Crystal	Symmetry	Case	Functional	Remark	Result	expt.
Li2Si2O5	Ccc2	+1% biaxial strain in the (001) plane	rigid-ion Morse (force field)	-	strain-induced change in total energy 1.347 meV atom⁻¹; half-trace of the in-plane stress tensor (compression negative) 1.825 GPa	-
TaNbV2O10	Pm	-0.5% biaxial strain in the (100) plane	PBE	-	strain-induced change in total energy 0.398 meV atom⁻¹; half-trace of the in-plane stress tensor (compression negative) -0.450 GPa	-
Na2Cu4S3	C2/m	+2.4% biaxial strain in the (010) plane	SevenNet-0 (machine-learned potential)	-	volume 17 Å^3/atom	unstrained Na2Cu4S3 (C2/m): volume = 16.50 Å³/atom (diffraction)
rocksalt GaN	Fm-3m	-	PBEsol	-	Debye temperature from elastic constants 709.4 K	GaN (P63mc): Debye temperature = 592 K (calorimetric, T→0 limit from published cryogenic heat capacities)
Nd2Zn3Tl3	Pmmm	-	PET-OMat-S (machine-learned potential)	-	formation energy -0.2 eV/atom	-
WMo2VS8	Imm2	+2.25% shear strain between [001] and [010]	GFN1-xTB (tight binding)	doubtful: it relaxed to a cell whose proportions differ from the given one's by over 8%	average DOS within approximately ±0.4 eV of the Fermi level 0.394 states/eV per atom; strain-induced change in total energy 0.131 meV atom⁻¹; shear stress σ_s 0.106 GPa	-
TiTaAlC	P-3m1	-	PBEsol	-	a-axis length 3.058 Å; c lattice constant 13.76 Å; volumetric mass density 7.982 g cm⁻³; average nearest-neighbour interatomic distance 2.311 Å; distance from tantalum to the closest atom in its first coordination shell 2.161 Å; d_max from Ta to its first coordination shell 2.161 Å	-
Sc4AlN5	R-3m	+3% biaxial strain in the (0001) plane, other dimensions held	PBE	-	average nearest-neighbour interatomic distance 2.254 Å; distance from scandium to the closest atom in its first coordination shell 2.280 Å; d_max from Sc to its first coordination shell 2.285 Å	-
CaSnF4	P4/nmm	on the lattice of CaPbF4	PBE+D3(BJ)	-	average nearest-neighbour interatomic distance 2.254 Å; average distance from the Sn site to its 5 nearest neighbors 2.266 Å	-
ZnCdAl	P4mm	-	LDA	-	volume 17 Å^3/atom	-
LT-LiCoO2	-	-	r2SCAN	-	net magnetic moment μ 0.0 μB/atom	-
Pt3Zn3Sn2	Pmm2	-	PBE	-	formation energy -0.3 eV/atom	-
ordered Ta0.5Nb0.5P	Imm2	+4.5% uniaxial strain along [010]	PBEsol	-	strain-induced change in total energy 22.93 meV atom⁻¹; σ_uniaxial (tensile > 0) 10.67 GPa	-
InAlAsSb	Ima2	Cm order	PET-OMAD-S+D3(BJ) (machine-learned potential)	-	volume 28 Å^3/atom	-
bcc Au	-	-	PW91	-	average Fermi velocity 14.20 10⁵ m/s; second-order elastic constant C11 156.6 GPa; second-order elastic constant C12 159.9 GPa; second-order elastic constant C44 78.64 GPa	-
Sc4Mn2Pb5	Ibam	-	PBE	-	formation energy -0.1 eV/atom	-
Li2PNO2	Cmc21	+1% biaxial strain in the (010) plane	PBEsol	-	volume 10 Å^3/atom	-
h-MgO	-	-	SevenNet-0 (machine-learned potential)	-	total energy with respect to the NaCl-type structure 51.93 meV atom⁻¹	-
TmMnCu12	Fm-3c	-	PBE	-	a-axis length 11.56 Å	-
TaWN2	P3m1	-	PET-OMat-S (machine-learned potential)	-	volume 13 Å^3/atom	-
InAg3Se2	Pmmm	on the lattice of InNa3Se2	PBE+D4	doubtful: the k-mesh, or the interpolation on it, may be too coarse	average DOS within approximately ±0.2 eV of the Fermi level 0.324 states/eV per atom	-
ScGaN2	P3m1	+1% biaxial strain in the (11-20) plane	BLYP	-	strain-induced change in total energy 2.005 meV atom⁻¹; half-trace of the in-plane stress tensor (compression negative) 2.318 GPa	-
BaYCo4O7	Cmc21	-	PBE+U	-	maximum atom-resolved spin moment 2.940 Bohr magnetons	BaYCo4O7 (orthorhombic Pbn2_1, Pna21): ordered moment = 3.29 μB (for Co, 2 K, Co in triangular layers, neutron diffraction)
Gd6Pd7Ga8Al8	Fm-3m	-	PBE+U	-	volume 18 Å^3/atom	-
Ge5Sn3	P3m1	-1.2% uniaxial strain along [0001]	GFN1-xTB (tight binding)	-	strain-induced change in total energy 1.102 meV atom⁻¹; σ_uniaxial (tensile > 0) -1.085 GPa	-
LaScO3	P-3m1	-	PET-OMat-S (machine-learned potential)	-	minimum optical phonon frequency ω_min at the Γ point (imaginary modes negative) 67.46 cm⁻¹	-
ZnMn2Te3	P-3m1	-	SevenNet-l3i5 (machine-learned potential)	doubtful: it relaxed to a cell whose proportions differ from the given one's by over 8%	formation energy -0.1 eV/atom	-
Hf2ZrGeO8	P-4m2	at 1.5 GPa	PET-OMat-S (machine-learned potential)	-	volume 11 Å^3/atom	-
MgZnO2	R3m	+0.8% biaxial strain in the (0001) plane	rigid-ion Morse (force field)	-	volume 12 Å^3/atom	-
CeZnCuO4	I4mm	-	r2SCAN	-	calculated band gap 0.0 eV	-
FeCo2Ni	I4/mmm	-	EAM (force field)	-	arithmetic mean of the Voigt and Reuss shear moduli 56.19 GPa; E_VRH 151.1 GPa; second-order elastic constant C11 195.6 GPa; second-order elastic constant C12 140.1 GPa; second-order elastic constant C13 150.2 GPa; second-order elastic constant C33 183.6 GPa	-
ordered Ta0.4Nb0.6P	C2/m	on the lattice of Ta2Nb3As5	r2SCAN	-	average DOS within approximately ±0.2 eV of the Fermi level 0.753 states/eV per atom	-